DFT results

DFT-PBEsol predicts that WN [P6_3mc, hexagonal] has an atomic volume of 11.6 Å³/atom. As measured, WN (P-6m2) has a volume of 10.23 Å³/atom (diffraction). PET-OMAD-S (machine-learned potential) gives RbKH4N2 [Pm, monoclinic] an atomic volume of 13.9 Å³/atom. PBE+D3(BJ) predicts that Sn2PtS6 [P-3m1, trigonal] has a cell length a of 3.632 angstrom, a lattice constant c of 16.38 angstrom, a ρ_calc of 5.546 g/cm^3 and a mean nearest-neighbor separation of 2.517 angstrom. MACE-MPA-0 (machine-learned potential) gives Nb5Mn5Si6 [P31m] a heat of formation of -0.44 eV per atom. DFT-PBEsol predicts that cubic GaAs (remark: without LO-TO splitting) has a highest Γ-point phonon frequency of 263 cm⁻¹. As measured, it has a highest zone-centre phonon of 267.5 cm⁻¹ (zone-centre TO phonon). DFT-PBEsol gives ordered Si0.5Ge0.25Sn0.25 [P3m1, trigonal] an atomic volume of 24.1 Å³/atom. DFT-PBEsol gives FeCoPd2 [Pmmm, orthorhombic] a ρ_calc of 10.50 g/cm^3, a mean nearest-neighbor separation of 2.626 angstrom, a cell length a of 2.640 angstrom, a lattice parameter b of 3.705 angstrom, a lattice constant c of 5.297 angstrom and a Pd-site bond length averaged over the 12 nearest neighbours of 2.636 angstrom. DFT (LDA) predicts that ScCu2GaO4 [P312] (remark: doubtful: it includes the strain energy of another functional's geometry) has a heat of formation of -2.10 eV per atom. DFT-PBE predicts that SrZrO3 [R3m, rhombohedral] has an E − E(Amm2) of 0.19 meV per atom. PW91 gives Cs2Pb2Cl3Br3 [P-4m2] a heat of formation of -1.61 eV per atom. DFT-PBE gives Ge3Sn3N8 [P-6] an electron effective mass of 0.15 m_0. PBE+D3 gives ordered AlP0.25As0.75 [Pc, monoclinic] (remark: doubtful: it includes the strain energy of another functional's geometry) an energy relative to the I-42m ordering of 0.882 meV per atom.